Relaxed structures from a DFT study of Ir on Al's site in Y3Al5O12 (Ia-3d)

They can include metastable forms and reference structures, such as a clean host or a free molecule. Learned potentials proposed many of the starting structures, and made any amorphous part.

A periodic cell (Al39IrO96Y24, charge +3, atomic moments summing to 2.8 μB), relaxed in r2SCAN:
160
Lattice="0 0 -12.0104 0 12.0104 0 12.0104 0 0" pbc="T T T"
Y 3.137 1.55 -11.991
Al 8.942 1.545 -11.969
Al 2.997 4.517 -12.008
Y 8.992 4.523 -12.006
O 5.409 1.793 -11.64
O 6.622 4.22 -11.643
O 0.598 7.791 -11.65
O 11.42 10.207 -11.628
O 7.791 0.361 -11.413
O 4.215 5.635 -11.4
O 10.232 6.371 -11.41
O 1.803 11.628 -11.42
O 9.655 2.619 -10.786
O 2.374 3.365 -10.807
O 8.396 8.634 -10.808
O 3.61 9.38 -10.799
Al 6.016 3.017 -10.504
Y 0.019 3.138 -10.461
Al 0.041 8.942 -10.466
Y 5.998 8.983 -10.496
O 11.629 0.59 -10.207
O 0.37 5.41 -10.217
O 6.373 6.61 -10.224
O 5.64 11.41 -10.232
O 9.391 10.787 -9.655
O 3.365 1.203 -9.636
O 8.645 4.785 -9.617
O 2.622 7.235 -9.617
O 7.235 2.393 -9.389
O 4.783 3.597 -9.385
O 10.799 8.401 -9.379
O 1.224 9.655 -9.391
Al 4.517 0.003 -9.013
Al 3.008 3.008 -9.002
Al 9.007 3.009 -8.997
Al 1.506 6.017 -8.994
Y 4.506 6.006 -8.999
Al 7.504 5.998 -9.009
Y 10.496 6.012 -8.983
Al 3.013 9.007 -9.001
Al 9.001 8.997 -9.007
Y 7.487 12.005 -8.992
Y 1.55 0.019 -8.873
Al 10.466 11.969 -8.942
O 1.203 2.375 -8.645
O 10.808 3.614 -8.633
O 4.79 8.411 -8.637
O 7.226 9.617 -8.645
O 9.379 1.211 -8.401
O 2.625 4.783 -8.414
O 8.638 7.22 -8.41
O 3.377 10.808 -8.396
O 5.635 0.61 -7.795
O 6.374 5.393 -7.794
O 0.367 6.622 -7.79
O 11.65 11.412 -7.791
Al 0.002 2.997 -7.494
Y 6.005 3.011 -7.504
Y 0.005 8.992 -7.487
Al 6.012 9.009 -7.504
O 3.596 2.625 -7.227
O 8.411 3.373 -7.22
O 2.393 8.645 -7.226
O 9.617 9.389 -7.235
O 1.793 0.37 -6.601
O 10.224 5.637 -6.609
O 4.216 6.375 -6.617
O 7.79 11.643 -6.622
O 11.41 1.778 -6.371
O 0.61 4.215 -6.376
O 6.618 7.794 -6.374
O 5.401 10.224 -6.373
Al 0 0 -6.005
Al 6.005 0 -6.005
Al 3.017 1.506 -5.994
Y 8.983 1.514 -6.012
Y 3.011 4.506 -6.005
Al 9.009 4.506 -5.998
Al 0 6.005 -6.005
Al 6.005 6.005 -6.005
Al 3.001 7.504 -6.012
Y 8.999 7.504 -6.005
Y 3.027 10.496 -5.998
Al 8.994 10.504 -6.016
O 6.609 1.786 -5.637
O 5.392 4.216 -5.636
O 11.4 7.795 -5.634
O 0.6 10.232 -5.639
O 4.22 0.367 -5.388
O 7.794 5.636 -5.393
O 1.786 6.373 -5.401
O 10.217 11.64 -5.41
O 2.393 2.622 -4.776
O 9.617 3.366 -4.784
O 3.6 8.638 -4.79
O 8.414 9.385 -4.783
Al 5.998 3.002 -4.506
Y 12.006 3.019 -4.524
Y 6.005 8.999 -4.506
Al 12.008 9.013 -4.517
O 0.36 0.598 -4.22
O 11.643 5.388 -4.22
O 5.636 6.618 -4.216
O 6.376 11.4 -4.215
O 8.634 1.202 -3.614
O 3.372 4.79 -3.6
O 9.385 7.227 -3.597
O 2.631 10.799 -3.61
O 4.784 2.393 -3.366
O 7.22 3.6 -3.373
O 1.202 8.396 -3.377
O 10.807 9.636 -3.365
Al 1.545 0.041 -3.068
Y 10.461 11.992 -3.137
Y 4.523 0.005 -3.018
Al 3.009 3.013 -3.004
Al 8.997 3.004 -3.009
Y 1.514 5.998 -3.027
Al 4.506 6.012 -3.001
Y 7.504 6.005 -3.011
Al 10.504 5.994 -3.017
Al 3.003 9.001 -3.013
Al 9.002 9.002 -3.008
Al 7.493 12.008 -2.997
O 10.786 2.356 -2.619
O 1.211 3.61 -2.631
O 7.227 8.414 -2.626
O 4.775 9.617 -2.622
O 2.619 1.224 -2.355
O 9.388 4.776 -2.393
O 3.365 7.226 -2.393
O 8.645 10.808 -2.375
O 6.371 0.601 -1.778
O 5.637 5.401 -1.786
O 11.64 6.601 -1.793
O 0.382 11.42 -1.803
Y 6.012 3.027 -1.514
Al 11.969 3.068 -1.545
Y 11.992 8.873 -1.55
Al 5.994 8.994 -1.506
O 8.4 2.631 -1.211
O 3.614 3.377 -1.203
O 9.636 8.645 -1.203
O 2.355 9.391 -1.224
O 10.207 0.382 -0.59
O 1.778 5.639 -0.6
O 7.795 6.376 -0.61
O 4.22 11.65 -0.598
O 0.59 1.803 -0.382
O 11.412 4.22 -0.361
O 5.388 7.79 -0.367
O 6.601 10.217 -0.37
Ir 0 0 0
Al 6.005 0 0
Al 0 6.005 0
Al 6.005 6.005 0
Y 3.018 7.487 -0.005
Al 9.013 7.494 -0.002
Al 3.068 10.466 -0.041
Y 8.873 10.461 -0.019

A periodic cell (Al39IrO96Y24, charge -4), relaxed in r2SCAN with forces of up to 0.13 eV/Å left:
160
Lattice="0 0 -12.0104 0 12.0104 0 12.0104 0 0" pbc="T T T"
Al 6.079 0.012 -12.005
Al 5.996 6.013 -12.008
Al 8.986 7.51 -11.992
Al 3.09 10.504 -11.976
Y 3.075 1.476 -11.886
Y 9.042 10.482 -11.937
O 5.456 1.787 -11.615
O 6.584 4.233 -11.632
O 0.654 7.746 -11.625
O 11.184 9.964 -11.604
O 4.221 5.666 -11.432
O 10.217 6.408 -11.383
O 7.848 0.402 -11.331
O 2.081 11.633 -11.172
O 3.661 9.311 -10.78
O 9.453 2.718 -10.734
O 2.592 3.463 -10.692
O 8.378 8.594 -10.736
Y 11.902 2.905 -10.576
Al 6.014 3.021 -10.489
Al 11.978 8.931 -10.488
Y 5.999 9.005 -10.499
O 0.357 5.404 -10.214
O 6.349 6.626 -10.208
O 5.623 11.402 -10.22
O 11.62 0.792 -9.873
O 8.598 4.835 -9.581
O 2.629 7.2 -9.591
O 3.426 1.268 -9.506
O 9.368 10.789 -9.52
O 1.201 9.55 -9.371
O 7.181 2.397 -9.333
O 4.839 3.661 -9.33
O 10.787 8.35 -9.299
Y 1.471 0.03 -9.082
Y 7.5 0.025 -9.028
Al 3.013 3.038 -8.973
Al 8.966 3.026 -8.99
Al 1.491 5.979 -8.999
Y 4.487 6 -9.009
Al 7.48 6.04 -8.987
Y 10.499 5.989 -9.014
Al 2.99 9.001 -9.005
Al 9 9.002 -8.973
Al 4.49 11.991 -8.987
Al 10.484 0.005 -8.877
O 1.26 2.474 -8.62
O 10.743 3.631 -8.606
O 4.78 8.386 -8.615
O 7.199 9.612 -8.615
O 8.609 7.233 -8.358
O 3.377 10.765 -8.387
O 9.305 1.215 -8.323
O 2.65 4.824 -8.331
O 5.637 0.585 -7.783
O 6.352 5.433 -7.775
O 0.369 6.593 -7.782
O 11.636 11.313 -7.726
Y 5.99 3.008 -7.494
Al 12.001 3.009 -7.542
Y 0.006 9.02 -7.484
Al 5.981 9.014 -7.493
O 3.631 2.662 -7.187
O 8.337 3.403 -7.24
O 2.39 8.63 -7.203
O 9.598 9.373 -7.196
O 1.787 0.373 -6.616
O 10.202 5.655 -6.62
O 4.203 6.382 -6.594
O 7.767 11.638 -6.579
O 11.392 1.781 -6.417
O 0.583 4.228 -6.387
O 6.572 7.798 -6.367
O 5.378 10.226 -6.364
Al 8.96 4.536 -6.052
Al 0.006 0.001 -6.006
Al 5.989 0.01 -5.998
Al 2.991 1.51 -6.011
Y 8.999 1.519 -5.992
Y 2.993 4.508 -5.983
Al 5.978 6.021 -5.999
Al 12 6.005 -6.005
Al 2.99 7.505 -5.985
Y 9 7.514 -6.004
Y 2.989 10.519 -5.998
Al 8.982 10.508 -5.992
O 6.59 1.801 -5.638
O 5.389 4.23 -5.625
O 11.421 7.792 -5.637
O 0.622 10.217 -5.583
O 4.207 0.383 -5.423
O 7.759 5.661 -5.419
O 1.78 6.37 -5.388
O 10.213 11.636 -5.429
O 9.517 3.408 -4.865
O 2.41 2.644 -4.793
O 3.61 8.631 -4.782
O 8.334 9.334 -4.845
Y 0.003 3.002 -4.526
Al 5.983 3.005 -4.501
Al 0.01 8.989 -4.467
Y 5.99 9.022 -4.497
O 0.395 0.651 -4.268
O 11.62 5.428 -4.229
O 5.603 6.607 -4.222
O 6.333 11.44 -4.226
O 8.621 1.237 -3.653
O 9.343 7.199 -3.655
O 3.37 4.787 -3.6
O 2.696 10.801 -3.645
O 4.79 2.391 -3.366
O 7.19 3.628 -3.383
O 1.231 8.376 -3.356
O 10.72 9.506 -3.418
Y 4.505 0.012 -2.963
Al 7.52 0.009 -3.027
Al 2.973 2.985 -2.963
Al 8.979 3.038 -3.04
Y 1.476 5.983 -2.974
Al 4.492 6 -2.994
Y 7.481 6.02 -3.002
Al 10.483 6.008 -3.007
Al 2.991 9.018 -2.983
Al 8.962 8.975 -3.033
Y 10.536 11.934 -3.045
Al 1.495 11.995 -3.035
O 10.739 2.7 -2.838
O 1.203 3.619 -2.663
O 7.174 8.333 -2.658
O 4.808 9.605 -2.63
O 8.511 10.677 -2.593
O 2.644 1.188 -2.428
O 9.297 4.855 -2.404
O 3.369 7.212 -2.389
O 0.404 11.055 -2.095
O 6.42 0.619 -1.78
O 5.635 5.408 -1.788
O 11.616 6.613 -1.794
Y 6.024 2.989 -1.488
Al 11.933 2.965 -1.515
Al 6.028 9.013 -1.499
Y 11.941 9.044 -1.453
O 9.503 8.602 -1.251
O 8.396 2.673 -1.228
O 3.66 3.374 -1.221
O 2.472 9.378 -1.188
O 9.733 0.123 -1.055
O 1.789 5.608 -0.617
O 7.771 6.373 -0.572
O 4.307 11.615 -0.641
Ir 11.527 0.925 -0.519
O 11.342 4.285 -0.403
O 5.42 7.803 -0.371
O 6.643 10.213 -0.353
O 1.115 2.205 -0.274
Al 9.169 1.523 -0.052
Al 3.015 4.484 -0.007
Y 9.021 4.504 -0.014
Al 12.003 5.985 0.001
Y 2.974 7.5 -0.004

A periodic cell (Al39IrO96Y24, charge -3, atomic moments summing to 0.9 μB), relaxed in r2SCAN:
160
Lattice="0 0 -12.0104 0 12.0104 0 12.0104 0 0" pbc="T T T"
Al 8.993 7.518 -12.008
Al 3.087 10.504 -11.989
Y 9.055 10.514 -11.969
Y 3.066 1.467 -11.9
O 5.448 1.789 -11.618
O 6.586 4.236 -11.625
O 0.658 7.755 -11.64
O 11.203 9.989 -11.628
O 4.219 5.655 -11.425
O 10.22 6.407 -11.394
O 7.813 0.4 -11.329
O 2.073 11.631 -11.19
O 8.389 8.615 -10.761
O 3.661 9.315 -10.795
O 9.433 2.751 -10.725
O 2.517 3.454 -10.704
Al 6.01 3.021 -10.485
Y 11.973 3.019 -10.515
Al 11.987 8.944 -10.509
Y 6.006 9.002 -10.512
O 0.358 5.417 -10.213
O 6.355 6.625 -10.21
O 5.624 11.397 -10.225
O 11.669 0.795 -10.02
O 8.61 4.845 -9.562
O 2.633 7.204 -9.601
O 9.38 10.801 -9.556
O 3.422 1.268 -9.518
O 1.208 9.556 -9.384
O 7.177 2.405 -9.322
O 4.814 3.654 -9.343
O 10.792 8.357 -9.33
Y 1.5 0.01 -9.086
Y 7.503 0.022 -9.02
Al 10.506 0.033 -8.971
Al 3.008 3.037 -8.972
Al 8.965 3.039 -8.98
Al 1.496 5.996 -8.996
Y 4.488 6.006 -9.005
Al 7.48 6.041 -8.983
Y 10.497 6.011 -9.003
Al 2.999 8.998 -9.016
Al 9.009 9.011 -8.996
Al 4.5 11.996 -8.996
O 1.247 2.467 -8.601
O 10.762 3.64 -8.599
O 4.787 8.39 -8.625
O 7.209 9.617 -8.628
O 9.34 1.226 -8.369
O 8.614 7.241 -8.37
O 3.382 10.767 -8.401
O 2.641 4.822 -8.342
O 5.634 0.59 -7.785
O 6.353 5.422 -7.776
O 0.369 6.598 -7.782
O 11.647 11.365 -7.789
Y 5.985 3.009 -7.492
Al 12.003 3.02 -7.51
Y 0.003 9.016 -7.506
Al 5.993 9.01 -7.504
O 3.626 2.661 -7.187
O 8.361 3.389 -7.212
O 2.394 8.633 -7.214
O 9.616 9.371 -7.221
O 1.795 0.368 -6.626
O 10.209 5.644 -6.607
O 4.205 6.376 -6.597
O 7.773 11.64 -6.597
O 11.39 1.787 -6.404
O 0.594 4.228 -6.364
O 6.575 7.787 -6.376
O 5.387 10.221 -6.375
Al 0.013 0.007 -6.042
Al 5.989 0.005 -6.004
Al 2.991 1.508 -6.008
Y 8.995 1.51 -6.008
Y 2.992 4.505 -5.979
Al 8.985 4.518 -6.016
Al 5.981 6.01 -5.998
Al 12.006 6.004 -6.001
Al 2.992 7.505 -5.997
Y 8.995 7.505 -6.02
Y 3.006 10.514 -6.011
Al 8.981 10.495 -6.026
O 6.585 1.793 -5.639
O 5.386 4.223 -5.615
O 11.417 7.784 -5.649
O 0.611 10.217 -5.618
O 10.217 11.622 -5.462
O 4.208 0.381 -5.423
O 7.767 5.643 -5.414
O 1.784 6.373 -5.389
O 8.346 9.327 -4.864
O 2.398 2.637 -4.788
O 9.578 3.389 -4.823
O 3.615 8.627 -4.793
Y -0.001 2.996 -4.492
Al 5.982 2.994 -4.495
Al 0.016 8.98 -4.495
Y 5.992 9.009 -4.505
O 0.389 0.643 -4.29
O 11.634 5.415 -4.218
O 5.603 6.592 -4.222
O 6.335 11.427 -4.233
O 8.618 1.218 -3.678
O 9.348 7.184 -3.651
O 2.689 10.785 -3.659
O 3.352 4.776 -3.587
O 4.782 2.385 -3.357
O 7.202 3.609 -3.384
O 1.234 8.382 -3.371
O 10.732 9.502 -3.437
Y 10.51 11.87 -3.137
Al 1.499 11.973 -3.076
Y 4.505 -0.001 -2.979
Al 2.965 2.972 -2.963
Al 8.998 2.995 -3.017
Y 1.478 5.981 -2.976
Al 4.487 5.991 -2.995
Y 7.489 5.992 -3.015
Al 10.493 6 -3.005
Al 3.002 9.008 -2.996
Al 8.963 8.955 -3.044
Al 7.517 12.009 -3.032
O 10.765 2.497 -2.745
O 7.181 8.325 -2.667
O 1.182 3.575 -2.618
O 4.808 9.599 -2.636
O 8.523 10.666 -2.619
O 2.621 1.174 -2.431
O 9.34 4.809 -2.412
O 3.365 7.209 -2.392
O 0.353 11.146 -2.094
O 6.418 0.614 -1.789
O 5.633 5.396 -1.79
O 11.62 6.61 -1.79
Y 6.02 2.997 -1.488
Al 6.031 9.002 -1.509
Y 11.97 9.063 -1.474
Al 11.94 2.924 -1.447
O 9.524 8.613 -1.262
O 8.372 2.685 -1.219
O 3.633 3.36 -1.21
O 2.456 9.387 -1.206
O 9.67 0.21 -1.146
O 4.301 11.62 -0.651
O 1.789 5.611 -0.615
O 7.777 6.378 -0.591
O 11.359 4.261 -0.381
O 5.42 7.794 -0.379
O 6.64 10.212 -0.368
Ir 11.35 0.828 -0.254
O 1.015 2.08 -0.239
Al 6.064 0.003 -0.002
Al 9.067 1.542 -0.008
Al 3.011 4.487 0
Y 9.007 4.515 -0.006
Al 5.999 6.012 0.001
Al 12.004 5.999 -0.007
Y 2.988 7.501 -0.008

A periodic cell (Al19IrO48Y12, charge -3, atomic moments summing to 0.9 μB), relaxed in r2SCAN with forces of up to 0.25 eV/Å left:
80
Lattice="6.0052 6.0052 -6.0052 6.0052 6.0052 6.0052 6.0052 -6.0052 -6.0052" pbc="T T T"
Ir 11.634 -0.184 -11.125
O 11.655 1.234 -9.599
Al 10.515 -0.07 -9.032
Al 9.062 2.958 -9.046
O 13.356 2.551 -8.573
O 9.314 1.152 -8.389
Al 12.021 2.984 -7.562
O 8.473 3.34 -7.25
O 7.787 -0.435 -6.612
O 6.827 -3.972 -6.401
O 11.415 1.756 -6.443
O 12.578 4.201 -6.379
Al 9.035 -1.548 -6.03
Y 9.016 1.453 -6.033
Al 9.08 4.453 -6.019
Y 15.054 4.501 -6.024
Al 12.009 5.983 -6.023
O 6.671 1.768 -5.653
O 10.232 -0.396 -5.428
O 13.78 6.346 -5.377
O 7.983 5.53 -5.237
O 8.476 -2.623 -4.77
O 14.407 2.609 -4.823
O 9.677 3.294 -4.824
Y 6.131 -2.931 -4.54
Al 6 3.01 -4.529
Y 12.01 2.964 -4.54
O 12.393 0.64 -4.28
O 6.403 -0.57 -4.236
O 11.601 5.391 -4.247
O 8.681 1.193 -3.632
O 9.375 7.213 -3.617
O 15.262 4.715 -3.476
O 4.794 2.379 -3.384
O 7.253 3.488 -3.375
O 13.266 8.379 -3.433
Y 4.523 -0.013 -3.016
Al 7.558 -0.007 -3.013
Al 9.02 2.966 -3.015
Y 7.46 5.997 -3.022
Al 10.483 5.99 -3.023
Y 13.501 5.969 -3.029
Al 9.054 9.002 -3.002
Y 10.579 -0.035 -2.94
O 13.176 3.593 -2.703
O 4.801 -2.346 -2.648
O 10.8 2.401 -2.632
O 2.63 1.172 -2.47
O 8.691 -1.215 -2.427
O 9.381 4.76 -2.413
O 6.409 0.574 -1.803
O 11.645 6.581 -1.818
O 5.612 5.293 -1.741
Y 12.067 9.001 -1.572
Y 5.996 2.994 -1.523
Al 12.009 3.039 -1.514
O 9.633 8.584 -1.258
O 8.374 2.643 -1.213
O 3.599 3.29 -1.214
O 10.039 0.382 -0.797
O 4.231 -0.375 -0.66
O 7.799 6.348 -0.609
O 11.354 4.26 -0.402
Y 2.915 1.44 0.014
Al 8.97 1.488 -0.009
Y 9.03 4.489 -0.025
Al 6.003 5.979 -0.027
Al 12.016 6.02 -0.023
Al 9.013 7.5 -0.039
O 11.247 9.933 0.177
O 5.432 1.763 0.338
O 6.625 4.204 0.378
O 10.24 6.393 0.584
O 9.602 2.621 1.18
Al 6.024 2.971 1.474
O 8.708 4.776 2.313
O 4.797 3.534 2.588
Al 7.528 5.951 2.9
Al 8.977 8.965 3
O 6.425 5.178 3.954

A periodic cell (Al19IrO48Y12, charge +3, net moment 3 μB), relaxed in HSE06:
80
Lattice="6.0052 6.0052 -6.0052 6.0052 6.0052 6.0052 6.0052 -6.0052 -6.0052" pbc="T T T"
O 11.64 0.567 -10.231
Al 10.47 -0.039 -8.95
O 13.217 2.383 -8.645
O 9.377 1.212 -8.406
Al 12.002 2.982 -7.5
O 8.371 3.379 -7.23
O 7.788 -0.356 -6.619
O 6.574 -4.224 -6.377
O 11.4 1.78 -6.363
O 12.611 4.205 -6.374
Al 8.989 -1.493 -6.017
Al 6.007 0 -6.007
Y 9.001 1.499 -6.023
Al 9.069 4.465 -6.046
Y 14.876 4.455 -6.027
O 6.598 1.791 -5.652
O 10.211 -0.367 -5.407
O 7.788 5.635 -5.438
O 13.803 6.36 -5.416
O 8.39 -2.637 -4.802
O 14.398 2.623 -4.796
O 9.613 3.37 -4.797
Y 6.026 -2.863 -4.456
Al 6.046 2.943 -4.466
Y 11.996 2.995 -4.508
O 6.374 -0.599 -4.207
O 12.367 0.591 -4.216
O 11.656 5.394 -4.226
O 8.63 1.212 -3.621
O 15.39 4.782 -3.642
O 9.375 7.211 -3.624
O 4.796 2.399 -3.372
O 7.23 3.641 -3.38
O 13.223 8.392 -3.384
Y 10.461 -0.019 -3.143
Al 3.004 -3.002 -3.004
Y 4.508 0.016 -2.996
Al 7.5 0.01 -2.984
Al 3.004 3.003 -3.004
Al 9.009 3.003 -3.004
Al 10.519 5.995 -3.024
Y 13.511 5.99 -3.013
Y 7.558 6.025 -2.866
O 4.796 -2.386 -2.625
O 10.789 2.365 -2.628
O 13.222 3.607 -2.637
O 8.644 -1.205 -2.385
O 2.628 1.223 -2.367
O 9.389 4.794 -2.388
O 6.363 0.612 -1.782
O 5.652 5.414 -1.793
O 11.644 6.604 -1.802
Y 11.992 8.869 -1.553
Y 6.022 3.011 -1.501
Al 11.972 3.062 -1.542
O 8.405 2.635 -1.212
O 3.62 3.382 -1.213
O 9.628 8.643 -1.207
O 4.216 -0.354 -0.593
O 10.23 0.371 -0.571
O 7.807 6.372 -0.601
O 11.421 4.214 -0.356
Ir 0.001 0 -0.002
Al 6.007 0 -0.002
Al 8.95 1.541 0.038
Y 3.143 1.551 0.018
Y 9.017 4.507 0.014
Al 6.007 6.005 -0.002
Al 9.029 7.499 0.008
O 5.407 1.801 0.365
O 6.618 4.225 0.354
O 11.444 10.229 0.368
O 10.231 6.361 0.61
O 9.647 2.627 1.222
Al 6.017 3.023 1.491
O 8.642 4.794 2.397
O 4.802 3.622 2.636
Al 7.548 6.045 2.941
Al 3.004 3.003 3.001
O 6.378 5.439 4.222

A periodic cell (Al19IrO48Y12, charge +2, net moment 2 μB), relaxed in HSE06:
80
Lattice="6.0052 6.0052 -6.0052 6.0052 6.0052 6.0052 6.0052 -6.0052 -6.0052" pbc="T T T"
O 11.646 0.593 -10.196
Al 10.48 -0.03 -8.963
O 13.222 2.392 -8.641
O 9.372 1.209 -8.403
Al 12.006 2.99 -7.502
O 8.382 3.374 -7.228
O 7.79 -0.361 -6.616
O 6.6 -4.186 -6.37
O 11.403 1.783 -6.369
O 12.614 4.207 -6.372
Al 8.996 -1.495 -6.013
Al 6.007 0 -6.007
Y 9.002 1.498 -6.019
Al 9.056 4.473 -6.037
Y 14.912 4.468 -6.028
O 6.605 1.786 -5.647
O 10.214 -0.365 -5.404
O 7.822 5.64 -5.416
O 13.798 6.365 -5.409
O 8.4 -2.633 -4.796
O 14.403 2.628 -4.797
O 9.616 3.366 -4.798
Y 6.028 -2.899 -4.47
Al 6.036 2.957 -4.475
Y 11.999 2.996 -4.508
O 6.372 -0.602 -4.209
O 12.372 0.598 -4.221
O 11.65 5.397 -4.224
O 8.634 1.211 -3.616
O 15.386 4.785 -3.631
O 9.377 7.215 -3.616
O 4.798 2.396 -3.367
O 7.227 3.63 -3.375
O 13.222 8.396 -3.38
Y 10.475 -0.021 -3.108
Al 3.004 -3.002 -3.004
Y 4.508 0.013 -2.997
Al 7.502 0.007 -2.991
Al 3.004 3.003 -3.004
Al 9.009 3.003 -3.004
Al 10.517 5.999 -3.017
Y 13.51 5.993 -3.012
Y 7.544 6.026 -2.9
O 4.796 -2.391 -2.629
O 10.791 2.376 -2.633
O 13.22 3.609 -2.642
O 8.641 -1.209 -2.393
O 2.633 1.221 -2.378
O 9.384 4.795 -2.393
O 6.368 0.609 -1.785
O 5.647 5.408 -1.788
O 11.646 6.608 -1.799
Y 6.019 3.01 -1.5
Al 11.983 3.049 -1.533
Y 11.991 8.905 -1.539
O 8.403 2.64 -1.21
O 3.615 3.378 -1.212
O 9.619 8.639 -1.212
O 4.22 -0.359 -0.599
O 10.196 0.366 -0.593
O 7.804 6.371 -0.605
O 11.414 4.219 -0.361
Al 6.007 0 -0.002
Y 3.107 1.538 0.019
Al 8.962 1.532 0.028
Y 9.017 4.508 0.011
Al 6.007 6.005 -0.002
Al 9.022 7.5 0.004
O 5.404 1.798 0.364
O 6.615 4.222 0.36
O 11.419 10.192 0.362
O 10.228 6.367 0.608
O 9.636 2.632 1.219
Al 6.013 3.016 1.493
O 8.647 4.796 2.395
O 4.797 3.613 2.632
Al 3.004 3.003 3.001
Al 7.539 6.035 2.954
O 6.372 5.412 4.187
Ir 6.007 6.006 6.002

A periodic cell (Al19IrO48Y12, charge +1, net moment 1 μB), relaxed in HSE06 with forces of up to 0.23 eV/Å left:
80
Lattice="6.0052 6.0052 -6.0052 6.0052 6.0052 6.0052 6.0052 -6.0052 -6.0052" pbc="T T T"
O 11.645 0.638 -10.165
Al 10.492 -0.014 -8.962
O 13.228 2.403 -8.634
O 9.372 1.215 -8.39
Al 12.012 3.001 -7.499
O 8.398 3.379 -7.212
O 7.799 -0.362 -6.608
O 6.675 -4.114 -6.354
O 11.412 1.79 -6.367
O 12.618 4.214 -6.364
Al 9.01 -1.492 -6.003
Al 6.011 0.005 -5.999
Y 9.008 1.507 -6.008
Al 9.055 4.486 -6.013
Y 14.962 4.484 -6.014
Ir 6.01 6.009 -5.997
O 6.624 1.778 -5.634
O 10.22 -0.355 -5.396
O 7.862 5.647 -5.364
O 13.8 6.373 -5.394
O 8.42 -2.62 -4.781
O 14.41 2.633 -4.787
O 9.628 3.364 -4.786
Y 6.034 -2.928 -4.476
Al 6.021 2.963 -4.481
Y 12.007 3.002 -4.506
O 6.377 -0.6 -4.204
O 12.377 0.61 -4.216
O 11.65 5.405 -4.213
O 8.646 1.214 -3.601
O 15.387 4.794 -3.609
O 9.381 7.223 -3.6
O 7.222 3.621 -3.371
O 13.228 8.405 -3.366
O 4.8 2.389 -3.35
Y 10.494 -0.013 -3.064
Al 3.008 -2.997 -2.996
Y 4.517 0.011 -2.987
Al 7.508 0.006 -2.988
Al 3.008 3.007 -2.997
Al 9.013 3.008 -2.997
Al 10.518 6.009 -3.005
Y 13.517 6.004 -3.007
Y 7.528 6.03 -2.931
O 4.797 -2.389 -2.626
O 10.805 2.396 -2.624
O 13.225 3.625 -2.647
O 8.646 -1.207 -2.392
O 2.64 1.22 -2.386
O 9.38 4.803 -2.393
O 6.379 0.612 -1.779
O 5.648 5.404 -1.778
O 11.652 6.615 -1.79
Y 6.018 3.011 -1.493
Al 12.006 3.052 -1.513
Y 11.993 8.945 -1.512
O 8.399 2.654 -1.207
O 3.616 3.381 -1.207
O 9.607 8.634 -1.213
O 4.226 -0.356 -0.599
O 10.164 0.37 -0.629
O 7.806 6.369 -0.598
O 11.404 4.238 -0.36
Al 6.011 0.005 0.006
Y 3.064 1.531 0.02
Al 8.972 1.531 0.019
Y 9.02 4.509 0.017
Al 6.01 6.01 0.005
Al 9.017 7.506 0.009
O 5.409 1.802 0.371
O 6.614 4.225 0.372
O 11.35 10.13 0.361
O 10.228 6.377 0.614
O 9.629 2.638 1.219
Al 6.015 3.015 1.506
O 8.655 4.802 2.399
O 4.799 3.612 2.643
Al 3.007 3.008 3.009
Al 7.533 6.03 2.969
O 6.378 5.379 4.172

A periodic cell (Al19IrO48Y12), relaxed in HSE06 with forces of up to 0.16 eV/Å left:
80
Lattice="6.0052 6.0052 -6.0052 6.0052 6.0052 6.0052 6.0052 -6.0052 -6.0052" pbc="T T T"
O 11.648 0.697 -10.105
Al 10.5 0.005 -8.958
O 13.235 2.416 -8.632
O 9.359 1.217 -8.376
Al 12.017 3.006 -7.503
O 8.415 3.379 -7.205
O 7.796 -0.372 -6.603
O 6.702 -4.103 -6.369
O 11.414 1.792 -6.376
O 12.618 4.215 -6.362
Al 9.012 -1.497 -5.998
Al 6.01 0.005 -6
Y 9.004 1.498 -6.001
Al 9.057 4.493 -5.999
Y 14.997 4.502 -6.009
O 6.629 1.78 -5.633
O 10.222 -0.357 -5.396
O 13.79 6.376 -5.381
O 7.908 5.641 -5.309
O 8.421 -2.625 -4.78
O 14.417 2.641 -4.786
O 9.64 3.352 -4.789
Y 6.02 -2.975 -4.494
Al 6.01 2.965 -4.482
Y 12.016 3.001 -4.498
O 6.372 -0.596 -4.204
O 12.381 0.625 -4.224
O 11.637 5.408 -4.214
O 8.646 1.219 -3.599
O 15.392 4.804 -3.595
O 9.385 7.23 -3.591
O 7.217 3.605 -3.369
O 13.229 8.41 -3.365
O 4.8 2.381 -3.341
Al 3.007 -2.997 -2.997
Y 4.508 0.007 -2.989
Al 7.514 0.004 -2.996
Y 10.508 -0.005 -3.018
Al 3.008 3.008 -2.996
Al 9.014 3.008 -2.997
Y 7.523 6.019 -2.975
Al 10.512 6.011 -2.998
Y 13.51 6.008 -3.004
O 4.798 -2.396 -2.63
O 10.809 2.408 -2.623
O 13.228 3.635 -2.649
O 8.642 -1.214 -2.404
O 2.634 1.213 -2.397
O 9.381 4.796 -2.394
O 6.387 0.607 -1.781
O 5.647 5.392 -1.769
O 11.652 6.613 -1.788
Y 6.012 3.017 -1.489
Al 12.016 3.051 -1.511
Y 12.005 8.991 -1.505
O 8.387 2.662 -1.205
O 3.61 3.376 -1.208
O 9.605 8.642 -1.213
O 10.119 0.374 -0.685
O 4.236 -0.362 -0.614
O 7.804 6.375 -0.597
O 11.396 4.236 -0.36
Ir 0.005 0.006 0.005
Al 6.01 0.005 0.006
Y 3.031 1.514 0.015
Al 8.97 1.521 0.005
Y 9.023 4.518 0.007
Al 6.011 6.011 0.007
Al 9.015 7.514 0.006
O 5.408 1.799 0.368
O 6.614 4.225 0.383
O 11.326 10.118 0.375
O 10.231 6.389 0.61
O 9.612 2.635 1.212
Al 6.01 3.009 1.508
O 8.666 4.797 2.381
O 4.792 3.601 2.636
Al 3.009 3.008 3.008
Al 7.529 6.01 2.964
O 6.381 5.319 4.113
